Simulation summary

We ran r2SCAN+rVV10 on Zn(N3)2 (P21/c) and found that its volume is 13.3 Å³/atom.
We ran r2SCAN+rVV10 on Ag2SnTe2S (Cmc21) and found that its volume is 29.6 Å³/atom.
We ran r2SCAN on CaIrO4 (P21) and found that its volume is 12.2 Å³/atom.
Experiment gives Li5SbO5 (C2/m) a volume of 9.64 Å³/atom (diffraction). When Li5SbO5 (No. 12) is calculated with r2SCAN, the volume is 9.7 Å³/atom.
When A15 Nb3Te is calculated with r2SCAN, the volume is 18.3 Å³/atom.
When BaMgMo2O8 (No. 164) is calculated with r2SCAN, the volume is 16.8 Å³/atom.
Experiment gives K3YV2O8 (P-3m1) a volume of 16.37 Å³/atom (293 K, diffraction). We ran r2SCAN on glaserite-type K3YV2O8 and found that its volume is 16.3 Å³/atom.
We ran r2SCAN+rVV10 on Ba2SiP2 (No. 14) and found that its volume is 28.9 Å³/atom.